Pb3La4 (I-43d, cubic); r2SCAN+rVV10; volume: 34 Å³ per atom [experiment: volume = 33.81 Å³/atom (diffraction)]
ZnGeF6 (R-3, rhombohedral); DFT-r2SCAN; net magnetic moment: 0.0 μB per atom
Cu2ZnGeTe2S2 (C2), (10-1) surface; DFT-r2SCAN; surface energy: 0.4 J/m²
ZnIn2SnO6 (R3), Mg on Sn's site; the study of a defect (r2SCAN, against HSE06's band edges); defect's formation energy in mid-gap, under the growth that favours it: 3.22 eV